Computed values

La6Ge2SeS3 [C2] was studied in PET-OMAD-S (machine-learned potential), where its B0 equals 71 GPa.
LuRhF6 [R-3] was studied in HSE06 (remark: doubtful: it relaxed to a cell whose proportions differ from the given one's by over 8%), where its B0 equals 13 GPa.
CoNiB2 [Pmn21] was studied in PET-OMat-S (machine-learned potential), where its B0 equals 276 GPa.
Within PBEsol, TaRuIrAl [Pmmm] is found to have a B0 of 260 GPa.
Within vdW-DF2, Ba2LuPO6 [Fm-3m] is found to have a B0 of 141 GPa.
Within SG4, CsRbLi2S2 [P4mm] is found to have a B0 of 22 GPa.
VMoNbS6 [Cm] was studied in rVV10, where its B0 equals 54 GPa.
Within HSE06, CaLaRu4P4 [Cmmm] is found to have a B0 of 106 GPa.
Within r²SCAN, AgInS2 [P3m1] is found to have a B0 of 72 GPa. Experiment gives AgInS2 (chalcopyrite, I-42d) a bulk modulus of 54.1 GPa.
ZrPt2SSe5 [P3m1] was studied in HSE06+D3(BJ), where its B0 equals 60 GPa.
La2CdSi [Pmmm] was studied in PBEsol, where its B0 equals 57 GPa.
Within PET-MAD-S 1.6 (machine-learned potential), SrPt4Ag [F-43m] is found to have a B0 of 142 GPa.
Within PET-MAD-S 1.6 (machine-learned potential), CaY2Pt2Au [I4mm] is found to have a B0 of 74 GPa.
Os4Al3Si [P4/mmm] was studied in PBEsol, where its B0 equals 265 GPa.
Fe2SiGe [P4/mmm] was studied in HSE06, where its B0 equals 258 GPa.
BaAuPb3 [I4mm] was studied in HSE06, where its B0 equals 43 GPa.
Within PBEsol, Sc6SbAs2Se3 [C2/m] is found to have a B0 of 88 GPa.
Sr2CaS3 [P-3m1] was studied in PET-OMAD-S (machine-learned potential), where its B0 equals 55 GPa.
LaLuCu2O2S2 [P4mm] was studied in PBEsol+U, where its B0 equals 94 GPa.
Within HSE06, LaInSe2 [Pmn21] is found to have a B0 of 52 GPa.
Sc2AgAl [P4/mmm] was studied in HSE06, where its B0 equals 82 GPa.
In2SnSe4 [C2/m] was studied in PBEsol, where its B0 equals 43 GPa.
Within PET-OMat-S (machine-learned potential), CaPtAl2 [R3m] is found to have a B0 of 65 GPa.
Within PBEsol, WNi3Cu2 [P4/mmm] is found to have a B0 of 220 GPa.
Within HSE06+D3(BJ), Si3GeS6Se2 [P1] is found to have a B0 of 18 GPa.
Within SevenNet-0 (machine-learned potential), Hf2Mn3Ir [R-3m] (remark: not the ground state; doubtful: it relaxed to a cell whose proportions differ from the given one's by over 8%) is found to have a B0 of 174 GPa.
SiGe [Pnnm] was studied in PET-OMAD-S (machine-learned potential), where its B0 equals 76 GPa.
AgCuZn2 [I-4m2] was studied in PBEsol, where its B0 equals 123 GPa.
Within r²SCAN, ScVO4 [Cmcm] is found to have a B0 of 92 GPa. Measurements on ScVO4 (zircon, I41/amd) find a bulk modulus of 178 GPa (300 K, high-pressure powder XRD).
LiIrS2 [P3m1] was studied in PBEsol, where its B0 equals 77 GPa.
Within PBEsol, HfTaPt4 [Pmmm] is found to have a B0 of 246 GPa.
Within PBEsol, HfCu3SeS3 [R3m] is found to have a B0 of 37 GPa.